First-principles data

## Ba₃AlAs₃ (barium aluminum arsenide) (space group Cmce)
MACE-MPA-0 (machine-learned potential) results
volume: 33.1 Å³ per atom
measured: volume 32.33 Å³/atom (200 K, diffraction)

## GeSi₃C₄ (space group Cm), (001)-plane biaxial strain: +1%
GFN1-xTB (tight binding) results
volume: 12.0 Å³ per atom